monoclinic PbHfSr$_{4}$O$_{8}$ (P2/m, no. 10) | DFT-LDA | harmonic mean of the directional hole effective masses: 2.451 m0
cubic TiPbF$_{6}$ (Fm$\bar{3}$m, no. 225), uniaxially strained by +3% along [001] | DFT-LDA | average electronic part of the relative permittivity: 2.483 | long-wavelength refractive index n$_{∞}$ averaged over polarisation directions: 1.576
orthorhombic SnGe$_{8}$Pb$_{3}$ (Pmm2, no. 25) | DFT (PBEsol) | maximum distance from Ge to its first-shell neighbors: 2.708 angstrom
rhombohedral ZrNbCN (R3m, no. 160) | r2SCAN meta-GGA | density: 7.432 g cm⁻³ | average nearest-neighbour interatomic distance: 2.249 angstrom | cell parameter a: 3.208 angstrom | lattice parameter c: 15.80 angstrom | average nearest-neighbor distance at the 6-coordinate Nb site: 2.248 angstrom
orthorhombic Pt$_{2}$MoTa (Cmmm, no. 65) | PET-OMAD-S (machine-learned potential) (remark: without LO-TO splitting) | maximum zone-center phonon frequency (no LO-TO splitting): 202 cm-1
cubic Fe$_{5}$Hf (F$\bar{4}$3m, no. 216) | PBEsol+DMFT | largest screened d-shell local moment in the paramagnetic phase: 2.503 μ_B | largest unscreened (instantaneous) d-shell local moment: 2.754 μ_B
In4P3Sb (R3m) | DFT (PBEsol) | average volume per atom: 27.5 Å³/atom
YIn3Cu4O8 (R-3m) | HSE06 hybrid DFT (remark: doubtful: it includes the strain energy of another functional's geometry) | energy relative to the composition-weighted average of YCuO$_{2}$ and InCuO$_{2}$ in their R$\bar{3}$m forms: 18.75 meV atom⁻¹
orthorhombic platinum digermanide (Pnnm, no. 58), (001) in-plane biaxial strain of +2% | DFT (PBEsol) | lowest zone-center optical phonon frequency (negative if imaginary): 73.53 cm-1
Co2CuAl (Fm-3m), on the lattice of Rh2CuAl | MACE-MPA-0 (machine-learned potential) | lowest zone-center optical phonon frequency (negative if imaginary): 108.9 cm-1
orthorhombic AlGa$_{2}$As$_{3}$ (Cmc2$_{1}$, no. 36) | PET-OMat-S (machine-learned potential) | E$_{form}$: -0.38 eV per atom
cubic LiCuPt$_{2}$ (Fm$\bar{3}$m, no. 225) | r2SCAN meta-GGA | average volume per atom: 13.1 Å³/atom
tetragonal Ni$_{2}$PtCo$_{5}$ (I4/mmm, no. 139) | DFT-LDA | total magnetic moment per atom: 1.25 Bohr magnetons per atom
RbTaF6 (Fm-3m), -1% uniaxial strain along [001] | HSE06 hybrid DFT | calculated E$_{g}$^dir: 8.803 eV
hexagonal Sc$_{2}$CSb (P6$_{3}$/mmc, no. 194) | AM05 | density of states N(E) averaged over approximately E$_{F}$ ± 0.2 eV: 0.282 states/eV per atom
tetragonal ordered MgSe$_{0.4}$Te$_{0.6}$ (I$\bar{4}$m2, no. 119) | r2SCAN meta-GGA | density: 3.596 g cm⁻³ | average nearest-neighbour interatomic distance: 2.693 angstrom | cell parameter a: 4.444 angstrom | lattice parameter c: 30.98 angstrom | average nearest-neighbor distance at the 4-coordinate Mg site: 2.711 angstrom
Co3N (P6322) | HISS (remark: doubtful: the cell isn't fully relaxed) | average volume per atom: 10.8 Å³/atom
rhombohedral HfHgCl$_{6}$ (R$\bar{3}$, no. 148), uniaxially strained by +4.5% along [0001] | r2SCAN meta-GGA | cell parameter a: 6.282 angstrom | lattice parameter c: 18.32 angstrom | density: 4.709 g cm⁻³ | average nearest-neighbour interatomic distance: 2.493 angstrom | shortest Cl nearest-neighbour distance: 2.463 angstrom | maximum distance from Cl to its first-shell neighbors: 2.703 angstrom
orthorhombic AlCuSTe (I2$_{1}$2$_{1}$2$_{1}$, no. 24) | PET-MAD-S 1.6 (machine-learned potential) (remark: doubtful) | mean κ$_{lat}$ (T = 300 K): 5.242 W/mK | lattice thermal conductivity (κ$_{xx}$ + κ$_{yy}$ + κ$_{zz}$)/3 at 300 K with one isotope per element: 5.297 W/mK
orthorhombic ordered Mg$_{0.75}$Cd$_{0.25}$O (Cmmm, no. 65), at 5 gigapascals | AM05 | calculated band gap: 2.40 eV
B4P2AsSb (R3m) | DFT (PBEsol) (remark: doubtful: the gap is so narrow that the bands may be inverted) | harmonic mean of the directional hole effective masses: 0.301 m0
rhombohedral ordered Mg$_{0.25}$Zn$_{0.75}$Se (R3m, no. 160) | AM05 | calculated E$_{g}$^dir: 1.516 eV
trigonal Pb$_{2}$MnSc$_{3}$ (P$\bar{3}$m1, no. 164) | DFT (PBEsol) | average volume per atom: 21.2 Å³/atom
rhombohedral FeTi$_{2}$B$_{6}$ (R$\bar{3}$m, no. 166) | r2SCAN meta-GGA | average volume per atom: 8.5 Å³/atom
rhombohedral B$_{5}$PAsSb$_{3}$ (R3m, no. 160), +1.5% (10$\bar{1}$0) biaxial strain, out-of-plane dimension fixed | CHGNet 0.3.0 (machine-learned potential) | E(ε) − E(0): 7.523 meV atom⁻¹ | mean in-plane stress (negative in compression): 4.854 GPa
tetragonal OsNaCsO$_{4}$ (I$\bar{4}$, no. 82) | r2SCAN+D3(BJ) (remark: without LO-TO splitting) | maximum zone-center phonon frequency (no LO-TO splitting): 900 cm-1
cubic HfBa$_{6}$O$_{8}$ (Fm$\bar{3}$m, no. 225), at 2 gigapascals | r2SCAN meta-GGA | cell parameter a: 10.68 angstrom | density: 6.168 g cm⁻³ | average nearest-neighbour interatomic distance: 2.421 angstrom | shortest Ba nearest-neighbour distance: 2.669 angstrom | maximum distance from Ba to its first-shell neighbors: 2.722 angstrom | volumetric change: -2.308 %
hexagonal Nb$_{3}$AsP$_{2}$ (P$\bar{6}$m2, no. 187) | r2SCAN meta-GGA | average volume per atom: 16.5 Å³/atom
tetragonal zirconia | r2SCAN meta-GGA (remark: without LO-TO splitting) | maximum zone-center phonon frequency (no LO-TO splitting): 647 cm-1; vs measured: highest zone-centre phonon = 648 cm⁻¹ (tetragonal, powder, Raman spectroscopy)
BaZrSb2O8 (P-3m1) | r2SCAN+D3(BJ)-ATM | lowest zone-center optical phonon frequency (negative if imaginary): -63.22 cm-1 | average electronic part of the relative permittivity: 3.360 | long-wavelength refractive index n$_{∞}$ averaged over polarisation directions: 1.833 | refractive index difference n$_{e}$ − n$_{o}$: -0.022
NiAs-type titanium monosulfide, (10$\bar{1}$0) in-plane biaxial strain of -2.4% | PBEsol+DMFT | largest screened d-shell local moment in the paramagnetic phase: 0.216 μ_B | largest unscreened (instantaneous) d-shell local moment: 1.622 μ_B | QP mass enhancement: 1.283
cubic ZnIrFeTa (F$\bar{4}$3m, no. 216) | MS-B86bl | average volume per atom: 13.8 Å³/atom